Calculated properties

## LuGaO₃ [P6₃/mmc], -0.5% biaxial strain in the (0001) plane
PBEsol results
cell volume per atom: 12 Å3/atom

## ScCuZn [Cmcm]
PBEsol results
cell volume per atom: 16 Å3/atom

## Ba2BiTaO6 [Fm-3m]
PBE results
cell volume per atom: 16 Å3/atom

## AgCuS (silver copper sulfide) [P4/nmm], at 12 GPa
SevenNet-0 (machine-learned potential) results
cell volume per atom: 15 Å3/atom
measured: AgCuS (Pmc21) at ambient pressure: volume = 17.58 Å³/atom (13 K, diffraction)

## Ce₂AsN₂ [I4/mmm], at 2 GPa
r2SCAN results
cell volume per atom: 19 Å3/atom

## CaAl2ZrO6 [P4/mmm]
r2SCAN results
cell volume per atom: 10 Å3/atom

## AgZn [Fd-3m]
r2SCAN results
cell volume per atom: 16 Å3/atom
measured: AgZn (Pm-3m): volume = 15.72 Å³/atom (diffraction)

## ordered Mg₀.₂₅Cd₀.₃₇₅Zn₀.₃₇₅O [P3m1], -2.4% uniaxial strain along [0001]
LDA results
cell volume per atom: 13 Å3/atom

## ordered In₀.₅Ga₀.₅N [Pmn2₁], -1% uniaxial strain along [010]
PBE results
cell volume per atom: 14 Å3/atom

## YPtCu₄ [F4̄3m]
PET-OMat-S (machine-learned potential) results
cell volume per atom: 15 Å3/atom

## ordered Hf₀.₅Ti₀.₅Si₂ [F222], +1% uniaxial strain along [001]
PBE results
cell volume per atom: 15 Å3/atom

## NdNiAl3 [Pm-3m]
PBE results
cell volume per atom: 18 Å3/atom